DFT results

AuSe in C2/m was studied in r2SCAN, where its lattice constant a equals 8.820 Å, its lattice constant b equals 3.691 Å, its lattice constant c equals 6.362 Å and its cell angle β equals 104.33 degrees. When AuSe (C2/m) is measured, a = 8.363 Å (powder X-ray diffraction, on the paper's own axes).

IrGe in Pnma was studied in HSE06, where its lattice constant a equals 5.601 Å, its lattice constant b equals 3.468 Å and its lattice constant c equals 6.336 Å. In the lab, IrGe (Pnma) shows a = 5.605, b = 3.484, c = 6.296 Å (orthorhombic MnP-type, Pnma setting, single crystal X-ray diffraction, on the paper's own axes).

1T-PtS2 in P-3m1 was studied in r2SCAN, where its lattice constant a equals 3.548 Å and its lattice constant c equals 5.617 Å. As measured, PtS2 (P-3m1) has a = 3.543, c = 5.039 Å (Cd(OH)2 type, 293 K, X-ray powder diffraction).

Within PBEsol, Li2O in Fm-3m is found to have a lattice constant a of 4.580 Å. When it is measured, a = 4.62 Å (fluorite, X-ray diffraction).

rock-salt LiCl in Fm-3m was studied in AM05, where its lattice constant a equals 5.121 Å. Measurements on LiCl (Fm-3m) find a = 5.14 Å (300 K).

Within HSE06, Ba3GeS5 in Pnma is found to have a lattice constant a of 12.098 Å and a lattice constant b of 9.566 Å. Experiment gives it a = 12.053, b = 9.55, c = 8.598 Å (296 K, diffraction, on the paper's own axes).

AuCl3 in P21/c was studied in HSE06, where its lattice constant a equals 7.272 Å, its lattice constant b equals 11.755 Å, its lattice constant c equals 7.017 Å and its cell angle β equals 115.96 degrees. Experimentally, it has a = 6.57, b = 11.04, c = 6.44 Å (X-ray cell quoted from Acta Cryst. 11, on the paper's own axes).

Within r2SCAN, KTP-type TlTiO5P is found to have a lattice constant a of 12.955 Å, a lattice constant b of 6.502 Å and a lattice constant c of 10.562 Å. In the lab, TlTiO5P (Pna21) shows a = 12.906, b = 6.468, c = 10.519 Å (293 K, diffraction, on the paper's own axes).

Within PBEsol, KSbSe2 in P-1 is found to have a lattice constant a of 6.427 Å, a lattice constant b of 6.366 Å, a cell angle α of 98.47 degrees, a cell angle β of 99.76 degrees and a cell angle γ of 102.01 degrees.

Within revPBE, FeB-type TiSi in Pnma is found to have a lattice constant a of 6.573 Å, a lattice constant b of 3.664 Å and a lattice constant c of 5.032 Å. Experimentally, it has a = 6.55, b = 3.64, c = 4.99 Å (published cell of synthetic TiSi, on the paper's own axes).

Hf3Ge2 in P4/mbm was studied in optB88-vdW, where its lattice constant a equals 7.139 Å and its lattice constant c equals 3.694 Å. Experiment gives it a = 7.06, c = 3.72 Å (U3Si2 type).

Within r2SCAN+D4, C14 Ru2Gd is found to have a lattice constant a of 5.258 Å and a lattice constant c of 8.907 Å. In the lab, Ru2Gd (P63/mmc) shows a = 5.271, c = 8.904 Å (MgZn2 type).